Calculated properties

Q: What does DFT-r2SCAN give for InGaAl2N4 (Cm)?
A: The shortest interatomic distance is 1.854 Å.

Q: What does DFT-r2SCAN give for a neutral vacant Hf site (Va<sub>Hf</sub>) in HfNbCN (P-6m2, hexagonal) (32-atom cell)?
A: The electronic DOS in a window of about ±0.4 eV centered on the Fermi energy is 0.241 states/eV per atom.

Q: What does DFT-PBEsol give for the (10-10) face of 3R-copper indium oxide (4.8 Å film)?
A: The average nearest-neighbor distance ⟨d<sub>NN</sub>⟩ is 1.870 Å, the extent of the slab's atomic coordinates along the surface normal is 4.431 Å and the shortest interatomic distance is 1.708 Å.

Q: What does DFT-PBEsol give for Nb5Se2S2 (C2/m)?
A: The average distance between Se and its 6 nearest neighbours is 2.679 Å.

Q: What does DFT-PBEsol give for Hf<sub>3</sub>ZrO<sub>8</sub> (P1, triclinic)?
A: The mass per unit volume is 9.183 g/cm³, the average nearest-neighbor distance ⟨d<sub>NN</sub>⟩ is 2.069 Å, the cell parameter a is 5.091 Å, the cell length b is 5.172 Å, the unit-cell edge length c is 5.258 Å and the average distance between Hf and its 7 nearest neighbours is 2.132 Å.

Q: What does DFT-PBE give for the (1 1 0) face of Fe<sub>2</sub>PtCo (Pmmm, orthorhombic) (8.5 Å film)?
A: The work function φ is 4.70 eV.

Task: estimate the DFT-PBEsol result for Na<sub>4</sub>ZnCdS<sub>4</sub> (I222, orthorhombic).
Answer: calculated bandgap 2.00 eV

Task: estimate the DFT-PBE result for Na<sub>3</sub>SbSeS<sub>3</sub> (R3m, rhombohedral).
Answer: volume 24.8 Å3/atom

Task: estimate the DFT-HSE06 result for the (1 0 0) face of RbAuS (Cmcm, orthorhombic) (16.5 Å film).
Answer: electron affinity 1.99 eV

Q: What does DFT-PBEsol give for Pb3 S1 Se1 Te1(11-20) (P3m1) (film 4.3 angstroms in thickness)?
A: The ionization energy is 4.69 eV.

Task: estimate the DFT-r2SCAN result for the (0 0 1) face of clausthalite (lead monoselenide) (9.3 Å film).
Answer: ionization energy 4.49 eV

Task: estimate the optB88-vdW result for Ta<sub>3</sub>W<sub>5</sub> (Pmmm, orthorhombic).
Answer: volume 16.8 Å3/atom

Task: estimate the EAM (force field) result for MoAg (P2<sub>1</sub>/m, monoclinic) (remark: doubtful).
Answer: lowest zone-center optical phonon frequency (negative if imaginary) 74.50 cm-1

Task: estimate the WC result for beta-AgMgSb (P4/nmm).
Answer: electronic DOS in a window of about ±0.4 eV centered on the Fermi energy 0.311 states/eV per atom

Task: estimate the DFT-r2SCAN result for a substitutional S impurity at the N site (S<sub>N</sub>) in w-boron nitride (1 in 18).
Answer: cell parameter a 2.580 Å, unit-cell edge length c 4.280 Å, average nearest-neighbor distance at the 4-coordinate dopant site 1.796 Å and volume change per atom 4.354 %

Task: estimate the DFT (LDA) result for Cu2AgTaS2Te2 (P2).
Answer: calculated bandgap 1.16 eV

Task: estimate the rev-vdW-DF2 result for the (110) surface of tetragonal GeS2 (I-42d) (9.8 Å film) (remark: doubtful: it includes the strain energy of another functional's geometry).
Answer: γ<sub>surf</sub> 0.70 J m-2

Q: What does DFT-r2SCAN give for a neutral Ge vacancy in A15 Nb3Ge (Pm-3n) (32-atom cell)?
A: The electronic DOS in a window of about ±0.4 eV centered on the Fermi energy is 1.029 states/eV per atom.

Task: estimate the MACE-MPA-0 (machine-learned potential) result for a nanosheet of TaMoSe<sub>3</sub>S.
Answer: enthalpy of mixing from the two-dimensional end members TaMoSe<sub>4</sub> and TaMoS<sub>4</sub> of the same structure type -2.423 meV per atom

Task: estimate the DFT-PBE result for In<sub>4</sub>NP<sub>2</sub>As (R3m, rhombohedral).
Answer: volume 24.4 Å3/atom

Task: estimate the DFT-r2SCAN result for the (0 1 0) face of WMoC (Pna2<sub>1</sub>, orthorhombic) (6.1 Å film).
Answer: work function φ 4.25 eV

Task: estimate the DFT-PBEsol result for the (1 0 0) face of LiSr<sub>2</sub>ReO<sub>6</sub> (I4/m, tetragonal) (8.3 Å film).
Answer: electron affinity 4.91 eV

Q: What does DFT-PBE give for HfTa2Mo2C5 (C2/m)?
A: The K<sub>0</sub> is 297 GPa.

Q: What does DFT-r2SCAN give for the (1 1 0) face of B2 nickel monoaluminide (Pm-3m, cubic) (10.2 Å film)?
A: The work function φ is 4.86 eV.
Measurements on it find a work function of 4.81 eV (CsCl structure (B2), (110) face, photoemission low-energy cutoff).

Task: estimate the RPBE result for the (11-20) face of GaAlN<sub>2</sub> (P3m1, trigonal) (4.8 Å film) (remark: doubtful: it includes the strain energy of another functional's geometry).
Answer: γ<sub>surf</sub> 1.87 J m-2

Q: What does DFT-PBE give for SnSi<sub>3</sub>Ge<sub>2</sub>C<sub>2</sub> (Cm, monoclinic) (remark: doubtful: it includes the strain energy of another functional's geometry)?
A: The energy relative to the composition-weighted average of SnSi<sub>3</sub>Ge<sub>4</sub> and SnSi<sub>3</sub>C<sub>4</sub> in their Cm forms is 57.95 meV per atom.

Q: What does DFT-r2SCAN give for the (010) surface of AuGa (Pnma) (5.6 Å film)?
A: The work function φ is 4.33 eV.

Task: estimate the PBE+D3(BJ) result for a substitutional Zn impurity at the Ga site (Zn<sub>Ga</sub>) in InGaS<sub>2</sub> (P-6m2, hexagonal) (1 in 8) (remark: doubtful: the moment doesn't fit the electron count, so bands are partly filled on this k-mesh).
Answer: net spin magnetisation per cell 0.556 Bohr magnetons and maximum site-projected spin moment 0.033 Bohr magnetons

Task: estimate the DFT-HSE06 result for a substitutional As impurity at the Se site (As<sub>Se</sub>) in a sheet of Sb<sub>2</sub>SeTe<sub>2</sub> (under +1.2% of biaxial strain in its plane, 1 in 7).
Answer: calculated width of the largest electronic gap close to E<sub>F</sub> 0.549 eV, calculated gap between the highest occupied and lowest unoccupied levels 0.122 eV and maximum site-projected spin moment 0.109 Bohr magnetons

Task: estimate the DFT-PBEsol result for GeSi<sub>3</sub>C<sub>3</sub>Sn (Cm, monoclinic).
Answer: cell parameter a 6.786 Å, cell length b 6.880 Å, unit-cell edge length c 5.756 Å, mass per unit volume 4.677 g/cm³, average nearest-neighbor distance ⟨d<sub>NN</sub>⟩ 1.999 Å and β (conventional cell) 124.6 °

Task: estimate the DFT (LDA) result for the (010) surface of WMoSi4 (Pmmn) (15.7 Å film).
Answer: electronic DOS in a window of about ±0.2 eV centered on the Fermi energy 0.333 states/eV per atom

Q: What does SevenNet-0 (machine-learned potential) give for a substitutional Zn impurity at the Li site (Zn<sub>Li</sub>) (site 2 of 2) in Li<sub>4</sub>GeSiS<sub>6</sub> (Cm, monoclinic) (1 in 12)?
A: The substitutional energy is 0.84 eV.